At the SevenNet-0 (machine-learned potential) level, tetragonal Mn-Fe-Pt compound Mn2FePt in P4/mmm, no. 123 shows a bulk modulus B of 101 GPa.

According to r²SCAN+rVV10, Ni in Im-3m has an average DOS within approximately ±0.2 eV of the Fermi level of 1.104 states/eV per atom, an average band velocity magnitude at EF of 3.865 10⁵ m/s, an electron spin polarization in an energy window around EF of -71.79 %, a largest atomic spin magnetic moment of 0.623 μ_B and an E − E_fcc of 112.2 meV per atom. Experiment gives Ni (fcc, Fm-3m) an ordered moment of 0.6 μB (for Ni, 0 K, neutron diffraction).

At the revPBE level, tetragonal lutetium scandium aluminum oxide (Lu2ScAlO6) in I4/m, no. 87 shows an electron band mass of 0.92 m_0.

According to PBEsol, rhombohedral Lu2PBi in R-3m, no. 166 has an average DOS within approximately ±0.2 eV of the Fermi level of 0.332 states/eV per atom and an average band velocity magnitude at EF of 5.534 10⁵ m/s.

According to PBEsol, tetragonal gallium aluminum phosphide (Ga4AlP5) in I-4, no. 82 has an atomic volume of 20.2 Å3/atom.

At the SevenNet-l3i5 (machine-learned potential) level, rhombohedral thallium bismuth selenide (TlBiSe2) in R-3m, no. 166 ((0001)-plane biaxial strain: +2%, cell clamped out of plane) shows a lowest zone-center optical phonon frequency (negative if imaginary) of 34.11 1/cm.

According to PET-MAD-S 1.6 (machine-learned potential), tetragonal hafnium zirconium oxide (HfZrO4) in I4_1/a, no. 88 (uniaxially strained by +0.8% along [001]) has an atomic volume of 11.3 Å3/atom.

At the PBE level, antiperovskite ZnCNi3 shows an average DOS within approximately ±0.2 eV of the Fermi level of 0.843 states/eV per atom.

According to PBE, Nb3Mo3PtAl in R3 has an average DOS within approximately ±0.2 eV of the Fermi level of 1.231 states/eV per atom.

According to MACE-MPA-0 (machine-learned potential), monoclinic manganese iron tin germanide (MnFe5Sn2Ge2) in Cm, no. 8 (uniaxially strained by +3% along [100]) has a strain energy Es of 5.019 meV per atom and a uniaxial stress σ (positive in tension) of 3.475 GPa.

According to EAM (force field), tetragonal Fe-Co-Ni compound Fe5Co4Ni in P4/mmm, no. 123 has a lowest zone-center optical phonon frequency (negative if imaginary) of 88.08 1/cm.

According to PBEsol, cubic LaH2 has an atomic volume of 14.6 Å3/atom. As measured, it has a volume of 15.00 Å³/atom (diffraction).

According to r2SCAN, marcasite RuP2 has a formation energy from the elements of -0.69 eV atom⁻¹.

At the MACE-MPA-0 (machine-learned potential) level, trigonal titanium molybdenum aluminum carbide (TiMo3Al2C2) in P3m1, no. 156 shows a modulus of rigidity (Hill average) of 101.1 GPa, an aggregate Young's modulus Y (VRH) of 257.7 GPa, an elastic tensor component C11 of 318.9 GPa, an elastic tensor component C12 of 128.6 GPa, an elastic tensor component C13 of 125.6 GPa and an elastic tensor component C33 of 315.5 GPa.

According to AM05, rhombohedral cadmium manganese oxide (CdMnO2) in R-3m, no. 166 (-1.2% (0001) biaxial strain) has a total magnetic moment per atom of 1.24 μ_B/atom.

At the PET-MAD-S 1.6 (machine-learned potential) level, orthorhombic TiSiO4 in Cmmm, no. 65 (-3% (001) biaxial strain) shows a strain energy Es of 24.97 meV per atom and a direction-averaged in-plane stress σip (positive for tension) of -15.58 GPa.

At the SCAN level, monoclinic zirconium titanium oxide (ZrTi3O8) in P2/m, no. 10 shows a calculated band-gap energy of 2.32 eV.

At the r2SCAN level, rock-salt LiF (under an applied pressure of 10 GPa) (remark: doubtful) shows an electron band mass of 0.96 m_0.

At the PBEsol level, CdS in P63mc (on the lattice of CdSe) (remark: without LO-TO splitting) shows a highest phonon wavenumber at q = 0 (without LO–TO splitting) of 245 1/cm. In the lab, CdS (F-43m) shows a highest zone-centre phonon of 246 cm⁻¹ (film, 4.1 nm, 100 K, in situ resonant Raman).

According to PBEsol, α-Si3N4 in P31c (+5.4% shear strain between [0001] and [1-100]) has an average nearest-neighbor distance ⟨dNN⟩ of 1.736 Å, a shortest N–neighbor distance in the first coordination shell of 1.720 Å and a distance from N to its farthest first-shell neighbor of 1.770 Å.

According to LDA, orthorhombic tantalum tungsten chromium phosphide (TaWCr2P4) in Amm2, no. 38 (under an applied pressure of 9 GPa) has a calculated band-gap energy of 0.00 eV.

At the PBEsol level, 33R-SiC in R3m, no. 160 (uniaxially strained by -1.6% along [0001]) shows a lattice constant a of 3.084 Å, a unit cell dimension c of 81.76 Å, a theoretical density of 3.263 g/cc, an average nearest-neighbor distance ⟨dNN⟩ of 1.870 Å, a shortest C–neighbor distance in the first coordination shell of 1.868 Å and a distance from C to its farthest first-shell neighbor of 1.883 Å. In the lab, unstrained SiC (33R, R3m) shows a = 3.08, c = 83.1 Å. In the lab, unstrained SiC (phase not stated) shows a density of 3.21 g/cm³ (platelets).

According to PET-MAD-S 1.6+D3(BJ) (machine-learned potential), SnSi2N4 in Imma has a formation energy from the elements of -0.59 eV atom⁻¹.

According to PBE, rhombohedral KNiP3O9 in R3, no. 146 (+1.5% (11-20) biaxial strain) has an atomic volume of 15.6 Å3/atom. Experiment gives unstrained KNiP3O9 (R3) a volume of 14.58 Å³/atom (diffraction).

At the PBE level, PbCrSi in C2 shows a total magnetic moment per atom of 0.76 μ_B/atom.

According to PET-OMAD-S+D3(BJ) (machine-learned potential), tetragonal titanium zirconium tin oxide (Ti2ZrSnO8) in I-4, no. 82 (uniaxially strained by -2.4% along [001]) has a strain energy Es of 4.431 meV per atom and a uniaxial stress σ (positive in tension) of -5.882 GPa.

According to PBE, h-BaTiO3 (uniaxially strained by +2% along [0001]) has an atomic volume of 13.6 Å3/atom. In the lab, unstrained BaTiO3 (P63/mmc) shows a volume of 13.21 Å³/atom (296 K, diffraction).

According to PBE, hexagonal zirconium tantalum nickel boride (Zr6TaNi6B8) in P6/m, no. 175 has an atomic volume of 11.9 Å3/atom.

At the PW91 level, antiperovskite Rb3AuO in Pm-3m shows a bulk modulus B of 16 GPa.

According to LDA, rock-salt HgTe has an elastic tensor component C44 of 17.57 GPa, a polycrystalline Poisson's ratio ν (Hill average) of 0.342, a longitudinal sound velocity vl (polycrystalline) of 3.085 km/s, a vt (polycrystal) of 1.513 km/s and a Debye temperature ΘD from the average sound velocity of 169.8 K. Experiment gives HgTe (F-43m) a Poisson's ratio of 0.35 (290 K, Hill average from single-crystal stiffnesses) and a longitudinal speed of sound of 2.76 km/s (298 K). Experiment gives HgTe (zinc blende, F-43m) a Debye temperature of 142 K (from elastic constants).

At the PBEsol level, monoclinic Zr5C2N3 in C2/m, no. 12 (uniaxially strained by +0.75% along [100]) shows a calculated band-gap energy of 0.00 eV.

According to MEAM (force field), tetragonal Mn-Fe-Co compound MnFe6Co in P4/mmm, no. 123 (P4/mmm-ordered, unlike-pair fraction 0%) has an atomic volume of 11.7 Å3/atom.